DFT results

- Rb2UPuO6 (Fm-3m): r2SCAN meta-GGA atomic volume 16.3 Å^3/atom
- monoclinic KAmHfZrO6 (No. 8): r2SCAN meta-GGA atomic volume 14.1 Å^3/atom
- monoclinic La4CO3 (No. 13): r2SCAN meta-GGA atomic volume 18.1 Å^3/atom
- monoclinic LaAuOS (No. 4): r2SCAN meta-GGA atomic volume 24.2 Å^3/atom
- LaGaAl (P-6m2): r2SCAN meta-GGA atomic volume 24.7 Å^3/atom
- AgAsOF4 (P21/c): r2SCAN meta-GGA atomic volume 13.0 Å^3/atom
- cubic WAl6Ge (No. 200): r2SCAN meta-GGA atomic volume 15.6 Å^3/atom
- Ba3Sb2O8 (R-3m): r2SCAN meta-GGA atomic volume 17.6 Å^3/atom
- triclinic C16H12N3O4Re (No. 2): r2SCAN+rVV10 atomic volume 10.7 Å^3/atom
- orthorhombic K3Cu2O4 (No. 63): r2SCAN meta-GGA atomic volume 16.4 Å^3/atom
- orthorhombic Tm3O4Cl (No. 63): r2SCAN meta-GGA atomic volume 16.0 Å^3/atom
- LaIr2Zn2B (P4/mmm): r2SCAN meta-GGA atomic volume 16.4 Å^3/atom
- tetragonal Mo2Pd9Cu (No. 123): r2SCAN meta-GGA atomic volume 14.7 Å^3/atom
- MoAlB MAB phase: r2SCAN meta-GGA atomic volume 11.6 Å^3/atom [measured: volume 11.61 Å³/atom (diffraction)]
- monoclinic Ca3Ni2Si4 (No. 12): r2SCAN meta-GGA atomic volume 19.7 Å^3/atom
- K2SrSn4 (C2/c): r2SCAN meta-GGA atomic volume 34.2 Å^3/atom
- rhombohedral LiBePO4 (No. 146): r2SCAN meta-GGA atomic volume 9.7 Å^3/atom
- tetragonal Rb2SeCl4 (No. 139): r2SCAN+rVV10 atomic volume 31.9 Å^3/atom
- hexagonal Zr5Sb3O (No. 193): r2SCAN meta-GGA atomic volume 19.6 Å^3/atom
- orthorhombic NH4CoPO4·H2O (No. 62): r2SCAN+U+rVV10 atomic volume 8.3 Å^3/atom [measured: CoPH6NO5 (Pmn21): volume 8.44 Å³/atom (293 K, diffraction)]
- rhombohedral Y2BiTe (No. 166): r2SCAN+rVV10 atomic volume 30.1 Å^3/atom
- orthorhombic YPd2Ge (No. 62): r2SCAN meta-GGA atomic volume 18.2 Å^3/atom
- orthorhombic LaCrN2 (No. 64): r2SCAN meta-GGA atomic volume 14.0 Å^3/atom
- Sr3Mn2UO9 (P-3m1): r2SCAN+U atomic volume 13.2 Å^3/atom
- orthorhombic CaPd5B2 (No. 71): r2SCAN meta-GGA atomic volume 14.4 Å^3/atom
- TaMo7 (Cmmm): r2SCAN meta-GGA atomic volume 15.9 Å^3/atom
- tetragonal LaY4Cu5 (No. 123): r2SCAN meta-GGA atomic volume 21.4 Å^3/atom
- La2YAgS5 (Cmc21): r2SCAN meta-GGA atomic volume 23.1 Å^3/atom
- BaLaSn3 (Cmcm): r2SCAN meta-GGA atomic volume 34.8 Å^3/atom
- orthorhombic Y3Ag4Al4 (No. 71): r2SCAN meta-GGA atomic volume 20.7 Å^3/atom
- orthorhombic Sr2Pt5Zn5 (No. 47): r2SCAN meta-GGA atomic volume 18.3 Å^3/atom
- trigonal HfNb2Te4Se2 (No. 156): r2SCAN+rVV10 atomic volume 27.8 Å^3/atom